DFT results

Calculations on neutral Ge_i in GeSi2 [Pm, monoclinic] (24-atom simulation cell) with DFT-r2SCAN yield a maximum host-atom displacement Δr_max of 1.296 Å. With r2SCAN+D3(BJ), we obtain for P substituting for O in AgBO2 [I-42d] (1 in 16) a ΔE_sub of 3.87 eV. With PBEsol+D3(BJ), we obtain for a (100)-oriented AgInS2 surface [Pmn2_1, orthorhombic] (film 10.3 angstroms in thickness) a VBM depth below vacuum of 5.55 eV. With r2SCAN+rVV10, we obtain for LaPd5P [P4/mmm] a N(E) within ~0.4 eV of E_F of 0.359 states/eV per atom. Calculations on Cd4Zn3SeS6 [C2] (middle pair) with Stillinger-Weber (force field) yield a pair interaction energy (negative = attractive) of -0.004 eV. Calculations on a (001)-oriented Cs2Po5 surface [C2/m, monoclinic] (film 10.6 angstroms in thickness) with DFT-r2SCAN yield an EA of 2.88 eV. With mBEEF, we obtain for ordered K1.75Rb0.25PdSSe [P1, triclinic] (remark: doubtful: it includes the strain energy of another functional's geometry) an energy relative to the composition-weighted average of Rb2PdSSe and K2PdSSe in their Cm forms of 1.683 meV/atom. Calculations on neutral B_As in Nb5B2As [Fmmm, orthorhombic] (32-atom simulation cell) with r2SCAN+D3(BJ) yield a N(E) within ~0.4 eV of E_F of 0.306 states/eV per atom. With DFT-PBEsol, we obtain for a (100)-oriented CoCu4Al5 surface [C2/m, monoclinic] (film 10.0 angstroms in thickness) a specific surface energy of 1.85 J/m². Calculations on neutral V_Br in ordered LiCl0.5Br0.5 [P-4m2, tetragonal] (32-atom simulation cell) with revTPSS yield a net magnetic moment of the simulation cell (spin only) of 1 μB and a highest spin magnetic moment among all atomic sites of 0.013 μB. Calculations on a (110)-oriented ordered Zr0.5Ti0.5Fe surface [P4/mmm, tetragonal] (film 6.4 angstroms in thickness) with DFT-PBEsol yield an electron work function of 4.24 eV. Calculations on Ga3AlN2P2 [R3m] with vdW-DF3-opt2 (remark: doubtful: it includes the strain energy of another functional's geometry) yield a heat of formation of -0.33 eV atom⁻¹. With DFT-r2SCAN, we obtain for neutral V_P in Ga4N3P [R3m, rhombohedral] (32-atom simulation cell) an average outward breathing displacement of the defect's nearest neighbours of -0.197 Å and a maximum host-atom displacement Δr_max of 0.288 Å. Calculations on neutral Vac_V in Zr2VAl3 [R-3m, rhombohedral] (supercell size: 24 atoms, reference: pure elements) with DFT-r2SCAN yield a defect formation energy of 1.83 eV. Calculations on Cs2OsCl6 [Fm-3m, cubic] with DFT-r2SCAN yield a N(E) within ~0.2 eV of E_F of 0.765 states/eV per atom, a spin polarisation in the vicinity of the Fermi level of -100 % and a highest spin magnetic moment among all atomic sites of 1.528 μB. With rev-vdW-DF2, we obtain for Cl_Se (site 1 of 5) in ordered W0.75Mo0.25S0.75Se1.25 [P3m1, trigonal] (1 in every 15 substituted) a lattice parameter along the a axis of 3.244 Å, a c-axis length of 25.57 Å, a ⟨d⟩ from the doped site to its 3 NNs of 2.509 Å and a relative variation of the volume per atom of -0.676 %. With DFT-r2SCAN, we obtain for a neutral Ni vacancy (next to 4 Co and 8 Ni) in Co3Pd2Ni5 [Cm] (30-atom cell, from the pure elements) a defect formation energy of 1.48 eV. Calculations on MnAu6Ag2 [C2/m, monoclinic] with DFT-r2SCAN yield a magnetic moment per atom of 0.49 μ_B/atom. Calculations on NbMoSeTe3 [P3m1, trigonal] with r2SCAN+rVV10 (remark: doubtful) yield a N(E) within ~0.4 eV of E_F of 0.338 states/eV per atom. Calculations on a (10-10)-oriented Ta2Co3Si surface [P6_3/mmc, hexagonal] (film 4.2 angstroms in thickness) with DFT-PBEsol yield a specific surface energy of 3.33 J/m². Calculations on In_Te in Te [Pm-3m, cubic] (1 in every 64 substituted) with SOGGA (remark: doubtful) yield a ΔE_sub of -0.47 eV. Experiment gives BaAu2P4 (Fddd) a = 6.517, b = 8.867, c = 21.844 Å (293 K, diffraction, on the paper's own axes). With DFT-r2SCAN, we obtain for BaAu2P4 [Fddd, orthorhombic] a lattice parameter along the a axis of 6.453 Å, a cell length b of 9.060 Å, a c-axis length of 22.27 Å, a theoretical density of 6.686 g/cm3, an average distance from each atom to its closest neighbor of 2.411 Å and an average nearest-neighbor distance around Au (CN = 2) of 2.362 Å. With DFT-r2SCAN, we obtain for neutral V_Nb (site 3 of 7) in Nb13W3 [Amm2, orthorhombic] (32-atom simulation cell) (remark: doubtful: the result may have an error that comes from the set-up or the analysis) an average outward breathing displacement of the defect's nearest neighbours of -0.040 Å. Calculations on a sheet of GeS with DFT (LDA) (remark: doubtful) yield a VBM depth below vacuum of 6.71 eV. Calculations on a (100)-oriented VRh2Ga surface [I4/mmm, tetragonal] (film 7.8 angstroms in thickness) with PBEsol+DMFT yield a computed E_g of 0.00 eV. With DFT-PBEsol, we obtain for Co_Sn in rock-salt SnSe [Fm-3m, cubic] (doped with 12.5% cobalt) a lattice parameter along the a axis of 5.844 Å, a ⟨d⟩ from the doped site to its 6 NNs of 2.713 Å and a relative variation of the volume per atom of -5.020 %. Calculations on ordered Na0.5Li0.5BC [Pmm2, orthorhombic] with AM05 yield a computed E_g of 0.00 eV. Calculations on CrMn2Al [P4/mmm] with BEEF-vdW (remark: doubtful: it includes the strain energy of another functional's geometry) yield a heat of formation of -0.03 eV atom⁻¹. With DFT (LDA), we obtain for a neutral Sc-on-Ru antisite in K2ScRuO6 [Fm-3m] (40-atom cell, from the pure elements) (remark: doubtful: it includes the strain energy of another functional's geometry) a defect formation energy of -1.21 eV. Calculations on YIr3Al2 [P6/mmm, hexagonal] with DFT-r2SCAN yield a c33 of 335.1 GPa, a c44 of 91.29 GPa, a ν_H of 0.273, a longitudinal sound speed in the polycrystalline material of 5.251 km/s, a S-wave velocity of the polycrystalline material of 2.933 km/s and a θ_D^el of 379.2 K. With DFT-HSE06, we obtain for Ti_Sc in ordered Sc0.25In0.5Al0.25N [Amm2, orthorhombic] (1 in every 4 substituted) (remark: doubtful: it includes the strain energy of another functional's geometry) a ΔE_sub of 0.92 eV. With DFT-r2SCAN, we obtain for Te substituting for Se (site 4 of 7) in TaW3SSe7 [Cm] (14.3% Te) a N(E) within ~0.4 eV of E_F of 0.280 states/eV per atom.